Task: estimate the SCAN0 result for NaInSeTe in No. 160.
Answer: calculated smallest valence-to-conduction band gap at the same k-point 2.156 eV

Q: What does rMGGAC give for AlGaN2 in No. 160 (+1.6% biaxial (0001) strain at constant perpendicular cell length) (remark: doubtful: the run may have ended in a false, metastable or unconverged electronic or spin state)?
A: The calculated smallest valence-to-conduction band gap at the same k-point is 3.215 eV.

Task: estimate the r²SCAN result for Au2ZnGeS4 in I-42m (remark: doubtful: the gap is so narrow that the bands may be crossed or inverted).
Answer: calculated smallest valence-to-conduction band gap at the same k-point 0.029 eV

Task: estimate the HSE result for MgGeP2O8 in No. 12 (+2% [001] uniaxial strain, lateral dimensions fixed).
Answer: calculated smallest valence-to-conduction band gap at the same k-point 5.633 eV

Q: What does HSE give for Ca6Se3O2 in No. 12?
A: The calculated smallest valence-to-conduction band gap at the same k-point is 1.063 eV.

Task: estimate the DD-r²SCANH result for MgCd2HgSe4 in No. 121 (-1.2% equibiaxial strain in (001)).
Answer: calculated smallest valence-to-conduction band gap at the same k-point 1.911 eV

Q: What does PBE0 give for BiP3 in No. 146?
A: The calculated smallest valence-to-conduction band gap at the same k-point is 1.752 eV.

Experimentally, unstrained ScNbO4 (monoclinic wolframite-type, P2/c) has a band gap of 4.8 eV (powder, UV-vis diffuse reflectance).
Q: What does HSEsol give for scandium orthoniobate (ScNbO4) in No. 36 (+0.8% equibiaxial strain in (001))?
A: The calculated smallest valence-to-conduction band gap at the same k-point is 4.437 eV, the strain energy per atom is 1.451 meV per atom and the average in-plane stress (tensile positive) is 2.344 GPa.

Task: estimate the HSE06+D3(BJ) result for TiSn3S3Se5 in No. 156 (uniaxial strain ∥ [1-100]: +0.8%) (remark: doubtful: the cells may differ in a second way, such as a distortion that only some of them made, so their differences needn't come from the stated change).
Answer: calculated smallest valence-to-conduction band gap at the same k-point 1.091 eV

In the lab, unstrained AgInO2 (3-layer polytype, R-3m) shows a smallest direct gap of 3.0 eV (powder, diffuse reflectance).
Q: What does DSH give for delafossite silver indium oxide in No. 166 (uniaxial strain ∥ [11-20]: -3%)?
A: The calculated smallest valence-to-conduction band gap at the same k-point is 3.245 eV.

Task: estimate the HSE result for RbLiCdS2 in No. 156.
Answer: calculated smallest valence-to-conduction band gap at the same k-point 2.464 eV

Task: estimate the HSE result for Cu2HgSiSe4 in No. 121.
Answer: calculated smallest valence-to-conduction band gap at the same k-point 0.949 eV